DFT results

| formula | symmetry | experiment | method | mean atomic volume [Å³/atom] |
|---|---|---|---|---|
| CdGaBiSe | P3m1, No. 156 | - | r²SCAN+D4 | 30.0 |
| Ga3ZrO6 | R-3, No. 148 | - | r2SCAN meta-GGA | 12.2 |
| CrTa19Nb4S16 | Pm | - | r²SCAN+rVV10 | 18.0 |
| Cu5GaO3S | P-3m1 | - | r²SCAN+rVV10 | 13.4 |
| YMn2IrPd2 | Pmmm | - | r2SCAN meta-GGA | 16.2 |
| LaFe3O6 | C2 | - | r2SCAN meta-GGA | 12.2 |
| Co8B | Fm-3m, No. 225 | - | r2SCAN meta-GGA | 10.3 |
| CaMnHf2Se6 | P2/m, No. 10 | - | r2SCAN meta-GGA | 25.3 |
| TaSe | R-3m, No. 166 | - | vdW-DF-cx | 20.5 |
| Sc2Co3Si | P63/mmc, No. 194 | volume 13.96 Å³/atom (diffraction) | GGA-PBEsol | 13.1 |
| InReS3 | P-1, No. 2 | - | r²SCAN+rVV10 | 21.5 |
| Zn2Fe7O12 | Cm, No. 8 | - | r²SCAN+U | 10.8 |